Simulation summary

At the r²SCAN level, MgCdBe4Te6 (magnesium cadmium beryllium telluride) (P3m1, #156) shows a calculated smallest direct gap of 2.273 eV.

At the HSE06 level, Pb5S3Se2 (R-3m) (-3% uniaxial strain along [0001]) shows a calculated smallest direct gap of 0.737 eV, an energy relative to the unstrained cell of 4.189 meV/atom and a uniaxial stress, positive in tension of -1.562 GPa.

According to AM05+U, CuScS2 (copper scandium sulfide) (I-42d, #122) (under +1.12% shear between [001] and [110]) has a calculated smallest direct gap of 1.948 eV. Experiment gives unstrained CuScS2 (P3m1) a smallest direct gap of 2.3 eV (optical absorption).

According to PBEsol+D3(BJ), BCl2O3RbZn2 (R32, #155) (3 GPa) has a calculated smallest direct gap of 4.269 eV.

According to r²SCAN, rhombohedral AlBiO3 (R3c, #161) has a calculated smallest direct gap of 3.527 eV.

According to evGW0@r2SCAN, B4CO4 (I-4) has a calculated smallest direct gap of 8.360 eV.

At the HSE06 level, hexagonal CdSe (-0.75% strain applied along the [11-20] axis) shows a calculated smallest direct gap of 1.547 eV. In the lab, unstrained CdSe (hexagonal, P63mc) shows a band gap of 1.8 eV.

At the HSE06 level, InSSeY (R3m, #160) shows a calculated smallest direct gap of 2.442 eV.

According to HSE06, vacancy-ordered double perovskite Cs2I6Zr has a calculated smallest direct gap of 2.807 eV.

According to GFN1-xTB (tight binding), Ag3CuCl4 (silver copper chloride) (I-42m, #121) (+3.6% isotropic strain within the (100) plane) has a calculated smallest direct gap of 1.791 eV.

According to HSE06, GaAl2As3 (gallium aluminum arsenide) (I-4m2, #119) (+2% strain along [001], no Poisson relaxation) has a calculated smallest direct gap of 2.029 eV.

According to PBEsol, Ga2AlP3 (gallium aluminum phosphide) (C222, #21) (cell parameters taken from Ga2AlAs3) has a calculated smallest direct gap of 1.230 eV.

At the LDA level, CdMg2SeTe3Zn (Amm2, #38) shows a calculated smallest direct gap of 0.542 eV.

According to r²SCAN, Sc3InN4 (scandium indium nitride) (P4/mmm, #123) (+1% strain applied along the [001] axis) has a calculated smallest direct gap of 0.735 eV.

According to LDA, CS2 (Cmce, #64) (6 GPa) has a calculated smallest direct gap of 1.979 eV.

According to HSE06, Cd3STe4Zn2 (Cm, #8) (-1.2% isotropic strain within the (010) plane) has a calculated smallest direct gap of 1.729 eV, an energy relative to the unstrained cell of 2.268 meV/atom and a mean in-plane stress, positive in tension of -0.996 GPa.